Simulation summary

When rhombohedral MgTiN$_{2}$ (space group No. 166) is calculated with HSE06 (remark: doubtful: it includes the strain energy of another functional's geometry), the E$_{form}$ is -1.46 eV per atom.

When trigonal Pt$_{2}$Al$_{3}$ (space group No. 164) is calculated with vdW-DF-cx (remark: doubtful: it includes the strain energy of another functional's geometry), the E$_{form}$ is -0.92 eV per atom. When it is measured, the formation enthalpy is -475 kJ/mol (quoted from the de Boer and Pretorius compilations).